First-principles data

trigonal K6O2S (space group P-31m, trigonal), at a pressure of 6 GPa by PBEsol0 → volume 22 Å³ per atom
YAu2AgGa2 (space group P-3m1) by hybrid DFT (HSE06) → theoretical band gap 0.0 eV
hexagonal Ta3V2N5 (space group P-6m2, hexagonal) by DFT-PBEsol → density of states within about 0.2 eV of the Fermi level 0.118 states/eV per atom, shear modulus (Hill average) 253.7 GPa, Young's modulus (Hill average) 614.0 GPa, elastic constant C11 655.4 GPa, elastic constant C12 202.1 GPa, elastic constant C13 150.2 GPa
alpha-NiS (space group P63/mmc) by DFT (LDA) → density of states within about 0.2 eV of the Fermi level 0.613 states/eV per atom, mean Fermi velocity 3.660 10⁵ m/s, energy relative to the R3m structure 95.70 meV/atom
tetragonal PtAu4 (space group I4/m, tetragonal), (100) biaxial strain, ε = +0.75% by PET-OMAD-S (machine-learned potential) → energy relative to the unstrained cell 0.498 meV/atom, mean in-plane stress, positive in tension 0.657 GPa
FeMn2CoAl2 (space group I4/mmm) by hybrid DFT (HSE06) → theoretical band gap 0.0 eV
PbTa2O6 (space group P4/mmm) by SevenNet-l3i5+D3(BJ) (machine-learned potential) → volume 14 Å³ per atom
MgRu2ZnGa2 (space group P-3m1) by DFT (LDA) → volume 14 Å³ per atom
C15 NbCr2 (space group Fd-3m, cubic) by DFT (r2SCAN) → lattice constant a 6.914 Å, density 7.914 g/cm³, mean distance to the nearest neighbour 2.585 Å, shortest distance from Cr to its first shell of neighbours 2.444 Å, longest distance from Cr to its first shell of neighbours 2.444 Å; vs expt.: a = 6.974 Å (diffraction), density 7.76 g/cm³
orthorhombic LuCoC2 (space group Amm2, orthorhombic), sheared by +1.5% between the [001] and [010] axes by DFT-PBEsol (remark: doubtful: the differences between the cells may be largely numerical noise or rounding; without LO-TO splitting) → highest zone-center phonon 1325 cm⁻¹
MgHfRuPt (space group F-43m) by hybrid DFT (HSE06) → theoretical band gap 0.0 eV
tetragonal FrInO2 (space group I-42d, tetragonal) by hybrid DFT (HSE06) → lowest optical phonon at the zone centre (negative if imaginary) 50.79 cm⁻¹
monoclinic BaSrH3Br (space group C2/m, monoclinic) by optPBE-vdW (remark: doubtful) → electron effective mass 0.57 electron masses
NaLi2P (space group Fm-3m) by DFT (r2SCAN) → electron effective mass 0.32 electron masses
Heusler NbCo2Al (space group Fm-3m, cubic) by hybrid DFT (HSE06) → density of states within about 0.2 eV of the Fermi level 0.244 states/eV per atom, spin polarisation near the Fermi level 4.21 %, largest spin moment on one atom 1.439 μB; vs expt.: ordered moment 0.67 μB (for Co)
tetragonal K2AsOF5 (space group I4mm, tetragonal) by r2SCAN+D4 → volume 15 Å³ per atom